We ran PBEsol on a (11-20) slab of trigonal Al1 As3 Ga2 [P3m1, no. 156] (4.0 Å film) and found that its ionization potential is 5.39 eV.
We ran r²SCAN+D3(BJ) on a 2D form of monoclinic ordered SnS1.5Se0.5 [C2/m, no. 12] (1 layer) (remark: doubtful) and found that its conduction band minimum below the vacuum level is 5.29 eV.
When a (100) slab of tetragonal Li3 P1 S4 [I-42m, no. 121] (8.3 Å film) is calculated with PBEsol0, the theoretical bandgap is 3.83 eV.
We ran PBEsol on a (11-20) slab of rhombohedral Al1 Co1 [R-3m, no. 166] (9.4 Å film) and found that its density of states within about 0.2 eV of the Fermi energy is 1.004 states/eV per atom, its near-EF spin polarization is -39.64 % and its maximum spin magnetic moment on a single atom is 1.054 Bohr magnetons.
We ran LDA on a (100) slab of monoclinic Ni1 Ru1 [C2/m, no. 12] (12.5 Å film) and found that its surface energy σ is 2.84 J/m².
We ran PBEsol+D3(BJ) on a (111) slab of cubic Bi1 Mg3 [Pm-3m, no. 221] (15.8 Å film) (remark: doubtful) and found that its density of states within about 0.2 eV of the Fermi energy is 0.462 states/eV per atom.
We ran PBEsol+D3(BJ) on a neutral magnesium-site vacancy (site 2 of 2) in monoclinic Ge1 Mg2 N4 Si1 [P21, no. 4] (32-atom cell) and found that its total spin magnetic moment of the cell is 2 Bohr magnetons and its maximum spin magnetic moment on a single atom is 0.389 Bohr magnetons.
We ran WC on a neutral oxygen-site vacancy (4-fold site) in a sheet of Al1 H1 O2 (32-atom cell) and found that its theoretical energy gap between occupied and unoccupied states is 2.895 eV.
When a (110) slab of orthorhombic S2 Ti1 [Pca21, no. 29] (12.7 Å film) is calculated with r2SCAN, the conduction band minimum below the vacuum level is 4.94 eV.
We ran PBE on monoclinic Li2 Nb1 O6 Ta1 [C2, no. 5] and found that its volume is 12.5 Å3/atom.
We ran PBE+D3(BJ) on monoclinic Ba2 La1 O6 Sb1 [C2/m, no. 12] and found that its bulk modulus B0 is 117 GPa.
We ran PBE on cubic Cl6 Cs2 Hf1 [Fm-3m, no. 225] and found that its theoretical Eg (direct) is 4.211 eV. Experimentally, it has an optical gap of 5.6 eV (powder, photoluminescence excitation maximum of the intrinsic 375 nm emission).